Calculations on Ga₂SrSi₄ (space group Cmc2₁) with r2SCAN yield a net spin moment of 0.00 μB per atom. Calculations on HfTaW3C2 (space group I4mm) with r2SCAN yield a net spin moment of 0.00 μB per atom. With r2SCAN, we obtain for Sn₂Na₂O₃ (space group I2₁3) a net spin moment of 0.00 μB per atom. Calculations on Ca₆GeO₈ (space group Fm3̄m) with r2SCAN yield a net spin moment of 0.00 μB per atom. With r2SCAN, we obtain for Ni3P-type Ta₃Ge a net spin moment of 0.00 μB per atom. Calculations on NiMgCa₄ (space group F4̄3m) with r2SCAN yield a net spin moment of 0.00 μB per atom. Calculations on Cs₂P₄O₁₁ (space group P2₁2₁2) with HSEsol yield a net spin moment of 0.00 μB per atom. With r2SCAN, we obtain for NiSmC₂ (space group Amm2) (remark: 4f moments left out) a net spin moment of 0.00 μB per atom. When it is measured, the saturation moment per atom is 0.08 μB (orthorhombic Amm2, single crystal, single-crystal magnetisation). Calculations on Sc₃TlKTe₆ (space group C2) with PBEsol yield a net spin moment of 0.00 μB per atom. With r2SCAN, we obtain for Tl2HgS2 (space group C2/m) a net spin moment of 0.00 μB per atom. Calculations on HgTaS2 (space group R-3m) with r2SCAN+rVV10 yield a net spin moment of 0.00 μB per atom. Calculations on Rb₅Cu₅O₁₂ (space group C2/m) with r2SCAN+U yield a net spin moment of 0.00 μB per atom. With r2SCAN+rVV10, we obtain for Si₃B₄O₁₂ (space group Fdd2) a net spin moment of 0.00 μB per atom. With r2SCAN+rVV10, we obtain for Sn₃Ge₄Si (space group Pmn2₁) a net spin moment of 0.00 μB per atom. Calculations on MgSrBaP₂ (space group Cmc2₁) with r2SCAN+rVV10 yield a net spin moment of 0.00 μB per atom. With optB86b-vdW, we obtain for TiSiTe (space group P4/nmm) a net spin moment of 0.00 μB per atom. Calculations on Al₃BC (space group P6₃/mmc) with r2SCAN yield a net spin moment of 0.00 μB per atom. Calculations on diphosphorus trisulfide (space group P2₁) with r2SCAN+rVV10 yield a net spin moment of 0.00 μB per atom. Calculations on W₃Ge₂ (space group I4/mmm) with PBEsol yield a net spin moment of 0.00 μB per atom. With r2SCAN+rVV10, we obtain for Tb₂BaS₄ (space group Pnma) (remark: 4f moments left out) a net spin moment of 0.00 μB per atom. Calculations on Sc5Zr4TiCo5Ni5As10 (space group R3m) with r2SCAN yield a net spin moment of 0.00 μB per atom. With r2SCAN, we obtain for CdZnI4 (space group I41cd) a net spin moment of 0.00 μB per atom. Calculations on 1T-iridium ditelluride with optB86b-vdW yield a net spin moment of 0.00 μB per atom. Calculations on Ga₂Zn₃CuNb₂ (space group Fmmm) with r2SCAN yield a net spin moment of 0.00 μB per atom. Calculations on Ta₂Hf₂N₃ (space group I4/mmm) with PBEsol yield a net spin moment of 0.00 μB per atom. Calculations on CsMgH3 (space group Pnma) with r2SCAN yield a net spin moment of 0.00 μB per atom. Calculations on SnCaLi₂S₄ (space group I4̄2m) with r2SCAN+rVV10 yield a net spin moment of 0.00 μB per atom. Calculations on Pt₃H₂ (space group R3̄c) with r2SCAN yield a net spin moment of 0.00 μB per atom. With r2SCAN, we obtain for Y₆SbS₆ (space group R3̄) a net spin moment of 0.00 μB per atom. Calculations on Mg₂La₇N₈ (space group P3̄m1) with PBEsol yield a net spin moment of 0.00 μB per atom. Calculations on HfSiTe3 (space group R-3) with vdW-DF3-opt2 yield a net spin moment of 0.00 μB per atom. Calculations on HfPbS₃ (space group Cmcm) with r2SCAN+rVV10 yield a net spin moment of 0.00 μB per atom.